Calculated properties

crystal	space group	functional	remark	formation energy per atom [eV atom⁻¹]	experimental value
FeB-type TiSi	Pnma	r2SCAN	-	-0.80	formation enthalpy = -39.2 kcal/mol (298 K)
lanthanum yttrium oxide LaYO3	R32	r2SCAN+D3(BJ)-ATM	doubtful: it includes the strain energy of another functional's geometry	-3.75	-
rutile GeO2	P42/mnm	LAK	doubtful: it includes the strain energy of another functional's geometry	-1.87	formation enthalpy = -580.1 kJ/mol (298.15 K)
MgSnCS	R3m	MACE-MPA-0 (machine-learned potential)	-	0.24	-
rock-salt AgCl	-	MACE-MPA-0+D3(BJ) (machine-learned potential)	-	-0.56	formation enthalpy = -30.4 kcal/mol (298 K)
titanium bismuth aluminum oxide TiBi2AlO6	R-3	MACE-MPA-0 (machine-learned potential)	-	-2.19	-
Ag2ClBr	R-3m	PBE+D3(BJ)	-	-0.52	-
aluminum indium nitride Al2InN3	P-3m1	PET-OMat-S (machine-learned potential)	-	-0.63	-
HfGeSi4N8	I-4	PET-OMat-S (machine-learned potential)	-	-0.91	-
intermetallic Mn3Au3Sn2	Amm2	PBE	-	0.12	-
Cu4BiP3S4	Pm	LDA	doubtful: it includes the strain energy of another functional's geometry	-0.24	-
Bi3SbTe6	Cm	PBE+D3(BJ)	-	-0.20	-
intermetallic Cu2InAl3	Fmm2	PBE+rVV10L	doubtful: it includes the strain energy of another functional's geometry	-0.06	-
Pb2STe	R-3m	PBEsol	doubtful: it includes the strain energy of another functional's geometry	-0.43	-
Ba2Ca5	C2/m	PBEsol	-	0.03	-
GeSiO4	Pmmm	SevenNet-0 (machine-learned potential)	-	-2.10	-